First-principles data

zirconium selenide (ZrSe₃) (P2₁/m, no. 11) by revTPSS -> calculated band gap 0.4 eV; vs measured: optical gap 1.25 eV (ZrSe3 type)
rock-salt LiH by HSE06 (remark: without LO-TO splitting) -> highest Γ-point phonon frequency 607 cm⁻¹; vs measured: highest zone-centre phonon 590.4 cm⁻¹ (zone-centre TO phonon)